First-principles data

DFT (PBEsol) predicts that K5AgTe3 [P-62m, #189] (remark: without LO-TO splitting) has a highest Γ-point phonon frequency of 146 1/cm.

GFN1-xTB (tight binding) predicts that In3Ga2AlN6 [P3m1, #156] (+1.5% [11-20] uniaxial strain) has an atomic volume of 15.1 Å³ per atom.

DFT (PBEsol) predicts that Nb3Ga [Pm-3m, #221] has an electronic density of states near the Fermi level (within about 0.2 eV) of 1.176 states/eV per atom.

DFT-LDA predicts that CdCl2-type nickel(II) chloride ((0001)-plane biaxial strain: -3%) has a maximum site-projected spin moment of 1.361 Bohr magnetons, a strain energy per atom of 14.75 meV atom⁻¹ and a mean in-plane normal stress in the tension-positive convention of -4.567 GPa. Measurements on unstrained NiCl2 (CdCl2 type, R-3m) find an ordered moment of 2.11 μB (for Ni).

PET-MAD-S 1.6 (machine-learned potential) gives Ga3AlAs4 [P-4m2] an incompressibility of 65 GPa.

DFT (PBE) predicts that Ta4WTiC6 [C2/m, #12] has an electronic density of states near the Fermi level (within about 0.4 eV) of 0.335 states/eV per atom.

PBE+U predicts that ScMn5Fe2O12 [C2/m, #12] has a cell parameter a of 10.46 angstrom, a cell length b of 7.655 angstrom, a c lattice constant of 7.319 angstrom and an angle β between the conventional lattice vectors a and c of 134.1 deg.

DFT (PBE) predicts that fluorite-type cobalt disilicide has an electronic density of states near the Fermi level (within about 0.2 eV) of 0.356 states/eV per atom, an average electron speed at the Fermi level of 7.241 10⁵ m/s, an isotropic shear modulus μ (Hill approximation) of 64.51 GPa, an isotropic Young's modulus in the Voigt–Reuss–Hill (VRH) scheme of 172.7 GPa, a single-crystal elastic constant C11 of 236.7 GPa and a single-crystal elastic constant C12 of 148.7 GPa. As measured, CoSi2 (Fm-3m) has a Young's modulus of 160 GPa, a C11 of 225 GPa (single crystal, 298 K, ultrasonic) and a C12 of 138 GPa (single crystal, 298 K, ultrasonic).

r2SCAN+rVV10 predicts that BiNbC2 [R3m, #160] (with the lattice vectors of BiVC2) (remark: doubtful) has a theoretical minimum direct energy gap of 1.124 eV.

optB88-vdW predicts that W2Mo2SeTe7 [P3m1, #156] ((0001)-plane biaxial strain: -2%) has an atomic volume of 25.7 Å³ per atom.

DFT (PBEsol) gives In3Al3P2As4 [Cm, #8] ((010)-plane biaxial strain: +1.6%) a conduction-band effective mass of 0.06 m_e.

DFT-LDA predicts that Sr2ZrTiO6 [Amm2, #38] (starting from the Amm2 structure) (remark: doubtful) has a conduction-band effective mass of 0.77 m_e.

DFT (PBEsol) predicts that NaAgSc2Te2Se2 [P4/mmm, #123] has an atomic volume of 23.1 Å³ per atom.

DFT (PBE) predicts that Cu2InScO4 [P-31m] (-1.5% uniaxial strain along [0001]) has a cell parameter a of 5.766 angstrom, a c lattice constant of 11.41 angstrom, a density of 5.321 g/cm³, a mean distance to the closest neighbouring atom of 1.917 angstrom, a smallest first-neighbour distance of oxygen of 1.829 angstrom and a maximum first-shell O–neighbour separation r_max of 1.835 angstrom.

Buckingham (force field) gives anatase titanium dioxide [I4_1/amd, #141] (-2% [110] uniaxial strain) (remark: without LO-TO splitting) a highest Γ-point phonon frequency of 847 1/cm. Experimentally, unstrained TiO2 (anatase, I41/amd) has a highest zone-centre phonon of 639 cm⁻¹ (powder, Raman).

DFT (PBEsol) gives CuZn3SbO6 [R-3c, #167] an E_f of -1.15 eV atom⁻¹.

PET-OMAD-S (machine-learned potential) gives calcium hexafluoroplatinate [R-3, #148] an atomic volume of 15.3 Å³ per atom. When CaPtF6 (R-3) is measured, the volume is 14.64 Å³/atom (diffraction).

DFT (PBEsol) predicts that CaZn4Cu [Cmmm, #65] ((001)-plane biaxial strain: +1.5%) has a theoretical bandgap of 0.00 eV.

DFT (PBEsol) gives chalcopyrite AGSe [I-42d, #122] (-0.8% [100] uniaxial strain) a strain energy per atom of 0.195 meV atom⁻¹ and a uniaxial stress (+ tensile, − compressive) of -0.266 GPa.

SevenNet-0 (machine-learned potential) gives LuSbBi [C2] an E_f of -0.53 eV atom⁻¹.

DFT (PBEsol) gives γ′-trinickel aluminide an electronic density of states near the Fermi level (within about 0.2 eV) of 0.900 states/eV per atom, an average electron speed at the Fermi level of 2.382 10⁵ m/s, a near-EF spin polarization of -38.16 % and a maximum site-projected spin moment of 0.259 Bohr magnetons. When it is measured, the ordered moment is 0.075 μB (cubic Cu3Au type (L1_2), for Ni, magnetisation).

DFT-LDA predicts that Cu5NiSn2 [Pmm2, #25] (under uniaxial strain of +1.6% in the [010] direction, other dimensions fixed) has an electronic density of states near the Fermi level (within about 0.2 eV) of 0.359 states/eV per atom.

DFT (PBE) gives Mn2PCl [R-3m] (at 3 GPa) a maximum site-projected spin moment of 3.575 Bohr magnetons.

DFT (PBEsol) gives CdZn2Te3 [I-4m2, #119] (sheared by +4.5% between the [001] and [110] axes) a mean distance to the closest neighbouring atom of 2.654 angstrom, a smallest first-neighbour distance of zinc of 2.627 angstrom and a maximum first-shell Zn–neighbour separation r_max of 2.656 angstrom.

PET-MAD-S 1.6 (machine-learned potential) gives SrTiO3 [Pm-3m] (on the lattice of SrZrO3) a polycrystalline longitudinal elastic wave velocity vl of 6.369 km/s, a shear sound speed (polycrystalline) of 4.070 km/s and a θD from the mean sound velocity of 549.5 K. As measured, SrTiO3 (perovskite, Pm-3m) has a longitudinal speed of sound of 8.03 km/s (isotropic aggregate value) and a transverse speed of sound of 4.77 km/s (isotropic aggregate). As measured, unstrained SrTiO3 (I4/mcm) has a Debye temperature of 495 K (single crystal, calorimetric, relaxation calorimetry).

r2SCAN meta-GGA gives Co3NiSi8 [C2/m, #12] a smallest first-neighbour distance of cobalt of 2.285 angstrom and a maximum first-shell Co–neighbour separation r_max of 2.313 angstrom.

DFT (PBE) predicts that ScInAlN3 [Imm2, #44] (-1% [001] uniaxial strain) has an atomic volume of 11.1 Å³ per atom.

mBJ gives Hf3ZrO8 [I-42m] (-3% uniaxial strain along [001]) a conduction-band effective mass of 1.21 m_e.

DFT (PBEsol) predicts that MnFeNiO4 [Imma, #74] (+1.6% [100] uniaxial strain) has an electronic density of states near the Fermi level (within about 0.4 eV) of 0.338 states/eV per atom, a near-EF spin polarization of 73.64 %, a maximum site-projected spin moment of 3.155 Bohr magnetons, a strain energy per atom of 1.118 meV atom⁻¹ and a uniaxial stress (+ tensile, − compressive) of 2.541 GPa.

DFT (PBEsol) gives lanthanum ferrite [Pm-3m, #221] an electronic density of states near the Fermi level (within about 0.2 eV) of 0.446 states/eV per atom, a near-EF spin polarization of -57.82 % and a maximum site-projected spin moment of 2.370 Bohr magnetons. When LaFeO3 (orthorhombic perovskite, Pnma) is measured, the ordered moment is 4.4 μB (for Fe, neutron diffraction).

DFT (PBE) predicts that cubic Laves phase MgZn2 (relaxed from the R32 structure) has a density of 5.135 g/cm³, a mean distance to the closest neighbouring atom of 2.758 angstrom, a cell parameter a of 7.375 angstrom and a shortest distance between zinc and a neighbouring atom of 2.607 angstrom. In experiments on MgZn2 (η', distorted Ni2In (B8_2) type, P21/m), the density is 4.34 g/cm³ (density from lattice constants, precipitate in Al-Zn-Mg alloy, electron diffraction).

r2SCAN meta-GGA gives MgCdSeTe [Pmm2] (remark: without LO-TO splitting) a highest Γ-point phonon frequency of 265 1/cm.